DFT results

GGA-PBE predicts that CoNi3Si8 (Cmmm) has an average volume per atom of 13 Å³ per atom. MACE-MPA-0 (machine-learned potential) predicts that GeBiSbS4 (No. 119) (pressurized to 2 GPa) has an average volume per atom of 23 Å³ per atom. PET-OMAD-S (machine-learned potential) gives LiPdO6Cl (P312) an average volume per atom of 10 Å³ per atom. GFN1-xTB (tight binding) predicts that GeSi2N4 (No. 6) (pressurized to 10 GPa) has an average volume per atom of 11 Å³ per atom. SCAN predicts that InP (No. 123) has an average volume per atom of 22 Å³ per atom. Experimentally, InP (F-43m) has a volume of 25.03 Å³/atom (diffraction). PBE+D3(BJ) predicts that NaCl-type HgS has an average volume per atom of 21 Å³ per atom. In the lab, HgS (F-43m) shows a volume of 25.05 Å³/atom (diffraction). GGA-PBEsol gives MAX-phase Cr2CGe an average volume per atom of 11 Å³ per atom. PET-OMAD-S (machine-learned potential) gives wurtzite GaN (No. 186) an average volume per atom of 11 Å³ per atom. In experiments on it, the volume is 11.52 Å³/atom (diffraction). r²SCAN predicts that Cu3Au-type NiPt3 has an average volume per atom of 14 Å³ per atom. GGA-PBEsol gives monoclinic CoGe an average volume per atom of 13 Å³ per atom. GGA-PBEsol predicts that MoGeSi (No. 107) (-1% biaxial strain parallel to (001)) has an average volume per atom of 14 Å³ per atom. RPBE gives RhNiAl2 (No. 123) (-2.4% biaxial strain parallel to (001)) an average volume per atom of 13 Å³ per atom. PET-OMat-S+D3(BJ) (machine-learned potential) gives WMo3S8 (P-6m2) an average volume per atom of 18 Å³ per atom. GGA-PBE predicts that cubic PbTiO3 (Pm-3m) has an average volume per atom of 13 Å³ per atom. Experimentally, PbTiO3 (P4mm) has a volume of 12.66 Å³/atom (90 K, diffraction). PBE+D3(BJ) gives In4Te2SeS (P3m1) (-1.5% biaxial strain in the (0001) plane) an average volume per atom of 31 Å³ per atom. r²SCAN gives Y2Ti2O5Se2 (I4/mmm) (at 4 GPa) an average volume per atom of 15 Å³ per atom. r2SCAN+D3(BJ) predicts that vacancy-ordered double perovskite Cs2PdI6 (uniaxial [110] strain of +2%) has an average volume per atom of 41 Å³ per atom. optB88-vdW predicts that Ni3Sn2Sb2 (No. 12) has an average volume per atom of 19 Å³ per atom. GFN1-xTB (tight binding) gives ZrSi2N4 (Pm) an average volume per atom of 13 Å³ per atom. rev-vdW-DF2 gives NbReS2Se2 (P3m1) an average volume per atom of 20 Å³ per atom. GGA-PBEsol gives RbBe2BO3F2 (R32) (-1.2% biaxial strain in the (0001) plane) an average volume per atom of 12 Å³ per atom. Experiment gives unstrained RbBe2BO3F2 (R32) a volume of 12.53 Å³/atom (293 K, diffraction). PET-MAD-S 1.6 (machine-learned potential) gives HgZn2Sn3P6 (P-4m2) (-1% biaxial strain in the (110) plane) an average volume per atom of 23 Å³ per atom. LAK predicts that BaAl2HfO6 (No. 123) has an average volume per atom of 11 Å³ per atom. r²SCAN predicts that La2ZrN2S2 (No. 187) has an average volume per atom of 21 Å³ per atom.